With PBEsol, we obtain for Zn2AuCa2Sb3 [No. 194] (P = 0.5 GPa) a theoretical band gap of 0.00 eV. With PET-OMat-S (machine-learned potential), we obtain for ordered Sn0.375Ge0.625 [No. 215] (remark: without LO-TO splitting) a maximum zone-center phonon frequency (no LO-TO splitting) of 236 cm^-1. With HSE06, we obtain for Al3Ga4P2As5 [No. 44] a longest P–X distance (X = first-shell neighbor) of 2.395 angstrom. Calculations on FeMnBaP2O8 [No. 146] with PBEsol (remark: not the ground state) yield a theoretical band gap of 0.00 eV. Calculations on Sn2Fe5Si [No. 65] (-1.5% axial strain in the [010] direction) with PBEsol+DMFT (remark: not the ground state) yield a theoretical band gap of 0.00 eV. Calculations on GaSb3P3As [No. 6] with PBEsol yield an atomic volume of 21.9 Å^3/atom. With r2SCAN, we obtain for Ca3CuN2O [P4/mmm] (+2% uniaxial strain along [001]) an atomic volume of 15.0 Å^3/atom. Calculations on SnPtRhSc [No. 119] (+3% equibiaxial strain in (110)) with PBEsol yield an atomic volume of 17.3 Å^3/atom. Experimentally, unstrained Mg2PN3 (Cmc21) has a volume of 10.87 Å³/atom (diffraction). Calculations on wurtzite-derived Mg2PN3 (-2.4% axial strain in the [010] direction) with r2SCAN yield an atomic volume of 10.6 Å^3/atom. With HSE06, we obtain for ordered In0.5Al0.5P0.5Sb0.5 [No. 47] a theoretical band gap of 0.00 eV. Calculations on PtHfGe [No. 189] with WC (remark: doubtful: it includes the strain energy of another functional's geometry) yield a formation enthalpy of -0.90 eV/atom. Calculations on In3GaSb4 [P4/mmm] with PBEsol yield a formation enthalpy of 0.03 eV/atom.